crystal & symmetry & functional & average volume per atom [Å3/atom] & measured \\
\hline
CaIrAl5Ga & P4mm & GGA-PBEsol & 18.8 & - \\
MnAuSb & F-43m & SevenNet-l3i5 (machine-learned potential) & 22.5 & volume = 21.58 Å³/atom (diffraction) \\